Simulation summary

When unstrained WO3 (P21/c) is measured, the volume is 13.24 Å³/atom (diffraction). With PET-OMAD-S (machine-learned potential), we obtain for WO3 [Pm-3m] (-0.5% biaxial strain in the (001) plane) an average volume per atom of 13.7 Å³/atom.
Calculations on MnCoNi6 [P4/mmm] with DFT (PBE) yield an average volume per atom of 11.2 Å³/atom.
With optB88-vdW, we obtain for Ga3AlN4 [Cm] an average volume per atom of 11.6 Å³/atom.
With PET-OMat-S (machine-learned potential), we obtain for Rb5CuSe3 [P-62m] (+3% biaxial strain in the (11-20) plane) an average volume per atom of 42.5 Å³/atom.
Calculations on MgZn5O6 [P-3m1] (uniaxial strain ε = -1% along [11-20]) with rigid-ion Morse (force field) yield an average volume per atom of 9.1 Å³/atom.
Calculations on InGa3Se2S2 [P3m1] (+3.6% biaxial strain parallel to (10-10)) with PBE+D3(BJ) yield an average volume per atom of 25.6 Å³/atom.
Experiment gives Fe3Pt (Pm-3m) at ambient pressure a volume of 12.97 Å³/atom (diffraction). With RPBE, we obtain for L12-ordered Fe3Pt (under 9 GPa) an average volume per atom of 12.9 Å³/atom.
Calculations on Mg7V [I4/mmm] (+2.4% biaxial strain in the (110) plane) with PET-OMat-S (machine-learned potential) yield an average volume per atom of 21.6 Å³/atom.
With PBE+D3(BJ), we obtain for In2SeS [P3m1] (P3m1 order with 33% unlike pairs) an average volume per atom of 27.9 Å³/atom.
Calculations on RuCo2PtSi8 [R3m] (-2% biaxial strain parallel to (0001)) with DFT (PBE) yield an average volume per atom of 14.1 Å³/atom.
With DFT (PBEsol), we obtain for ordered Sc0.75In0.25N [Cmmm] an average volume per atom of 11.5 Å³/atom.
With PET-OMAD-S (machine-learned potential), we obtain for TiHfCN [P4/mmm] (-0.8% uniaxial strain along [001]) an average volume per atom of 10.8 Å³/atom.
With DFT (PBE), we obtain for Sr4In2PN [Amm2] (uniaxial strain ε = -1% along [100]) an average volume per atom of 30.4 Å³/atom.
Calculations on TiMoCSn [Pmm2] with DFT (PBEsol) yield an average volume per atom of 17.3 Å³/atom.
With DFT-LDA, we obtain for Al3GaSb2As2 [Cmm2] (+2.4% biaxial strain parallel to (001)) an average volume per atom of 25.8 Å³/atom.
With DFT (r2SCAN), we obtain for Pb4SeSTe2 [P4/mmm] an average volume per atom of 31.7 Å³/atom.